formula	symmetry	functional	remark	result	measured
BaCu2Si	R-3m	r²SCAN	metallic, and in good metals electrons carry most of the heat	electronic contribution to the thermal conductivity at 300 K (Wiedemann–Franz law) 30 W/m·K; K/μ 2.16; longitudinal sound velocity vL 4.27 km s⁻¹; shear-wave speed cs 2.28 km s⁻¹; average elastic wave velocity vm 2.55 km s⁻¹; characteristic Debye temperature Θ 274 K; minimal lattice thermal conductivity (k_min) 0.64 W/m·K	-
In2SnTeO8	Cmmm	r2SCAN shifted to the HSE06 gap	-	long-wavelength limit of the optical refractive index n∞ 1.96; optical permittivity ε_opt 3.83; real refractive index (589 nm) 2.01; Δn (long-wavelength limit) 0.099; birefringence at 589 nm 0.091; direct optical absorption onset E_onset at 1 μm⁻¹ 3.17 eV	-
Ag2GeS3	Imm2	r²SCAN	-	average electron effective mass 0.15 m₀	-
TiSnO3	P21/m	r²SCAN	-	r2SCAN gap without SOC 2.23 eV	TiSnO3 (R-3): band gap 1.82 eV (powder, diffuse reflectance)
Zr4Rh3Au	Imm2	r²SCAN	-	density of states at the Fermi level 0.81 per eV per atom	-
La3NiPd	P21/m	r²SCAN	-	optical reflectivity R at 450 nm 52 %; optical reflectivity R at 550 nm 59 %; optical reflectivity R at 633 nm 63 %; optical reflectivity R at 650 nm 63 %	-
La4MgCo	F-43m	r²SCAN	-	density of states at the Fermi level 0.93 per eV per atom	-
VO(PO4) (vanadyl phosphate)	C2/m	r2SCAN+rVV10	-	electron effective mass along [010] 4.2 m₀; effective mass of electrons along the crystallographic c axis 4.6 m₀; electron effective mass m* parallel to the reciprocal axis a* 37 m₀	-
C34H20CaO8	P-1	r2SCAN+rVV10 shifted to the HSE06 gap	-	real part of the refractive index at 589 nm with the electric field 41° off the a axis 1.54; refractive index n at 38° from [010] (λ = 589 nm) 1.83; refractive index at 589 nm at 20° to the c axis 1.98	-
Fe2ScTiO6	R3	r2SCAN+U	-	m* of holes parallel to the (001) plane 22 m₀; mh* (∥ c) 22 m₀	-
TiSnSe4	C2/m	r2SCAN+rVV10	-	ε2^inter(0.5 eV) 2.3; ε2^inter(0.75 eV) 6.3; ε2^inter(1 eV) 14; ε2^inter(1.25 eV) 12; ε2^inter(1.5 eV) 8.3; ε2^inter(2 eV) 8.8	-
Ti10Sb7	P-31m	r²SCAN	-	width of the photon-energy range with hyperbolic dispersion 0.00 eV; absorptive part ε2 of the interband dielectric function averaged from 800 to 2500 nm 41	-
Cs2HgCl4 (cesium tetrachloromercurate)	Pnma	r2SCAN+rVV10	-	average electron effective mass 0.70 m₀	-
CuScAs2O7	C2	r²SCAN	-	C11 162 GPa; C12 70.0 GPa; C13 87.1 GPa; C22 160 GPa; C23 110 GPa; C33 194 GPa	-
RbCa2GaO4	Cmcm	r²SCAN	-	energy above the hull (EAH) 53 meV atom⁻¹; cohesive energy of the solid 4.95 eV atom⁻¹; density 4.10 g/cm^3	-
BiCuSCl2	Cmcm	r²SCAN	-	energy offset between the first and second valence bands 0.24 eV	-
SrLaMnRuO6	Pc	r2SCAN+U	-	5d orbital population per La atom (occupied states) 1.2; DOS-weighted average of E − E_VBM over occupied La 5d states -4.26 eV; 4f orbital population per La atom (occupied states) 0.2; DOS-weighted average of E − E_VBM over occupied La 4f states -3.26 eV; 3d orbital population per Mn atom (occupied states) 5.1; DOS-weighted average of E − E_VBM over occupied Mn 3d states -3.13 eV	-
Pr9Sb5O5	P4/n	r2SCAN+rVV10	-	N(EF) with SOC 0.26 per eV per atom	-
Zr2FeP	Amm2	r²SCAN	-	maximum integrated spin magnetization within an atomic sphere 2.17 μB	-
CaRhIn	P-62m	r²SCAN	-	density of states at the Fermi level 0.45 per eV per atom	-
C14H12CdN4OS2	C2/c	r2SCAN+rVV10	-	G 7.9 GPa; elastic modulus (E) 20.9 GPa; Poisson ratio 0.32; density 1.91 g/cm^3; bulk modulus B 17.6 GPa; elastic anisotropy index Aᵁ 1.0	-
ScIr2Sn2	Pmmn	r²SCAN	-	ρλ along the worst axis 47.4 ×10⁻¹⁶ Ω m²	-
Ti2PtAgAl2	P-6m2	r²SCAN	-	CIELAB lightness 77; CIELAB red-green coordinate a* 0.00; b* 7; CIELAB chroma C* 7	-
PbGdAuTe3	Cmcm	r2SCAN+rVV10	-	magnitude of the Gd spin magnetic moment with spin-orbit coupling 7.01 μB	-
Ag2MnSiSe4	Pmn21	r2SCAN+rVV10	-	energy above the hull (EAH) 25 meV atom⁻¹; cohesive energy of the solid 3.64 eV atom⁻¹; density 5.25 g/cm^3	-
Mg18Al11	Cm	r²SCAN	-	bulk modulus B0 53 GPa	-
Ca2HfRh4As3	P-4m2	r²SCAN	-	absorptive part ε2 of the interband dielectric function averaged from 800 to 2500 nm 26	-
C15H13BrN2	P-1	r2SCAN+rVV10	-	2p orbital population per C atom (occupied states) 2.8; DOS-weighted average of E − E_VBM over occupied C 2p states -4.85 eV; 1s orbital population per H atom (occupied states) 0.7; DOS-weighted average of E − E_VBM over occupied H 1s states -5.61 eV; 2p orbital population per N atom (occupied states) 3.5; DOS-weighted average of E − E_VBM over occupied N 2p states -4.39 eV	-
KCdSb	P4/nmm	r2SCAN+rVV10	-	Vzz at the K nucleus 0.40 ×10²¹ V/m²; K-site field-gradient asymmetry parameter 0.00; abs(CQ) for K 0.586 MHz; maximum potassium nuclear quadrupole resonance (NQR) frequency 0.293 MHz; Vzz at the Cd nucleus -2.00 ×10²¹ V/m²; Cd-site field-gradient asymmetry parameter 0.00	-
Cu3NbTe3S	R3m	r2SCAN+rVV10	-	atomic volume 24.4 Å^3/atom	-
RbLiThS3	Cmcm	r2SCAN+rVV10	-	average electron effective mass 1.00 m₀	-
LaNiZr2N4	Cmcm	r²SCAN	-	Vzz at the La nucleus -10.3 ×10²¹ V/m²; La-site field-gradient asymmetry parameter 0.65; abs(CQ) for La 51.5 MHz; maximum lanthanum nuclear quadrupole resonance (NQR) frequency 10.5 MHz; Vzz at the Ni nucleus -3.75 ×10²¹ V/m²; Ni-site field-gradient asymmetry parameter 0.59	-